Simulation summary

[a Pourbaix diagram (r2SCAN, with tabulated energies of ions and oxides)] Pd3CuZn5 in C2/m, pH: 5: ΔG_pbx (pH 5, 0.7 V) = 1.13 eV per atom, dissolved plus gaseous atom fraction on an O- and H-free basis (pH = 5, E = 0.7 V) = 67 %, volume of oxygen-bearing solid decomposition products relative to the original volume at 0.7 V and pH 5 = 0.0